When orthorhombic Ba₃Ti₂Tc₂O₁₁ [Cmm2] is calculated with r2SCAN, the site magnetic moment (max.) is 1.49 Bohr magnetons, the magnetization is 0.00 T and the energy of the lowest non-ferromagnetic order relative to the ferromagnetic state is -394 meV per magnetic atom.
When trigonal KAl(SO₄)₂ [P3̄m1] (compare: structure) is calculated with LDA, the LDA equilibrium volume is 12.68 Å3/atom and the E_f (LDA) is -2.212 eV per atom. When KAl(SO4)2 (P321) is measured, the volume is 12.72 Å³/atom (diffraction).
We ran r2SCAN on orthorhombic CsRbPt [Pnma] and found that its magnetic moment is 0.0 Bohr magnetons per atom.
When PtIBr [P21/c] is calculated with r2SCAN+D4, the cell volume per atom is 30 Å3/atom.
We ran r2SCAN on rhombohedral MnF₃ [R3̄c] and found that its ΔHf is -2.8 eV per atom. In the lab, MnF3 (C2/c) shows a formation enthalpy of -1071 kJ/mol (298.15 K).
When monoclinic Ac₂Ti₃Si₂O₁₃ [Pm] is calculated with r2SCAN, the ΔHf is -3.4 eV per atom.
We ran HSE06+D3 on ZnSc2S4 [Fd-3m] and found that its calculated minimum direct band gap is 1.50 eV, its ρ is 3.37 g/cm3 and its energy relative to competing phases is -4 meV/atom. When it is measured, the band gap is 2.07 eV (powder, diffuse reflectance).
When cubic LiCoNiGe [F4̄3m] is calculated with r2SCAN, the cell volume per atom is 11 Å3/atom.
When NaCl-type LaBi (spin polarisation off) is calculated with r2SCAN, the calculated electronic band gap is 0.0 eV. Experiment gives LaBi (NaCl type, Fm-3m) a band gap of 0 eV (a metal, no gap).
We ran PBE on orthorhombic FeTa₂O₆ [Fddd] and found that its site magnetic moment (max.) is 3.33 Bohr magnetons, its magnetization is 0.40 T, its absolute spin polarisation at the Fermi level is 100 % and its energy of the lowest non-ferromagnetic order relative to the ferromagnetic state is 0.0 meV per magnetic atom. When FeTa2O6 (P42/mnm) is measured, the ordered moment is 4.08 μB (for Fe).
When TlPb3BiO5 [P4/nmm] is calculated with r2SCAN+rVV10, the magnetic moment is 0.0 Bohr magnetons per atom.
When orthorhombic BiTh₂ON [Cccm] is calculated with r2SCANh, the cell volume per atom is 22 Å3/atom.
We ran r2SCAN on trigonal MgPd₂Al₂ (101̄0) [P3̄m1] and found that its surface energy per unit area is 1.2 J/m².
We ran r2SCAN on tetragonal LaCoNiP₂ [I4̄m2] and found that its cell volume per atom is 16 Å3/atom.
When cubic KCmPd₆ [Fm3̄m] is calculated with r2SCAN, the ρ is 10.77 g/cm3, the energy relative to competing phases is 189 meV/atom, the cohesive energy is 3.90 eV per atom and the DOS at the Fermi level is 0.74 per eV per atom.
We ran r2SCAN on tetragonal LiNi₄CuSi₂ [P4/mmm] and found that its ΔHf is -0.4 eV per atom.
When cubic FeO₂ [Pa3̄] is calculated with r2SCAN+U, the ΔHf is -1.1 eV per atom.
We ran r2SCAN on rhombohedral MgSiN₂ [R3̄m] and found that its ρ is 3.98 g/cm3, its energy relative to competing phases is 291 meV/atom and its cohesive energy is 5.07 eV per atom. Measurements on MgSiN2 (Pna21) find a density of 3.12 g/cm³ (X-ray density, X-ray powder diffraction).
We ran r2SCAN+rVV10 on Th2CF2 [R-3m] and found that its magnetic moment is 0.0 Bohr magnetons per atom.
When H2SO4 [C2/c] is calculated with PBE, the magnetic moment is 0.0 Bohr magnetons per atom.
When trigonal Li₃FeF₆ [P3̄1c] is calculated with r2SCAN+U, the site magnetic moment (max.) is 4.07 Bohr magnetons, the magnetization is 0.00 T and the energy of the lowest non-ferromagnetic order relative to the ferromagnetic state is -0.7 meV per magnetic atom.
When hexagonal KPbBi [P6₃mc] is calculated with r2SCAN+rVV10, the Debye sound velocity is 1.47 km s⁻¹, the longitudinal sound velocity along the fastest direction is 2.47 km s⁻¹, the minimum acoustic velocity v_min over all propagation directions is 1.12 km s⁻¹, the acoustic impedance Z (polycrystal) is 15.3 MRayl and the Cahill's glass limit of the phonon thermal conductivity at 300 K is 0.24 W/mK.
We ran r2SCAN on rhombohedral TiH [R3̄m] (remark: the magnetic order is undecided) and found that its magnetic moment is 0.1 Bohr magnetons per atom.
When Cs2BiTaO6 [Fm-3m] is calculated with r2SCAN, the cell volume per atom is 15 Å3/atom.
We ran PBE0 on cubic RbAsF₆ [Fm3̄m] and found that its ΔHf is -2.6 eV per atom.
When KCo2ScS4 [P-3m1] is calculated with r2SCAN, the calculated minimum direct band gap is 1.02 eV.
When double perovskite Ba₂FeWO₆ [Fm3̄m] is calculated with r2SCAN, the ΔHf is -2.7 eV per atom.
We ran r2SCAN on tetragonal MnNi₄H₄ [I4/m] and found that its ρ is 7.62 g/cm3, its cohesive energy is 3.55 eV per atom and its DOS at the Fermi level is 0.287 per eV per atom.
We ran r2SCAN+D4 on monoclinic GeAs [C2/m] and found that its cell volume per atom is 24 Å3/atom.
When rhombohedral Bi₂Ge₃Te₆ [R3m] is calculated with r2SCAN+rVV10, the ΔHf is -0.1 eV per atom. In experiments on Bi2Ge3Te6 (R-3m), the formation enthalpy is -266.9 kJ/mol (powder, 298 K, EMF of concentration cells).
When LiFePO4 [Pnma] is calculated with r2SCAN+U, the ρ is 3.60 g/cm3. As measured, it has a density of 3.6 g/cm³ (olivine, theoretical density).
When hexagonal WI₃ [P6₃/mcm] (element: W) is calculated with PBEsol+U+V, the average Hubbard interaction ⟨U⟩ by the linear-response (LR) method is 2.96 eV, the average intersite interaction V with the ligands from linear-response theory is 0.09 eV and the d-orbital contribution to the valence band maximum from PBEsol+U+V is 35 %.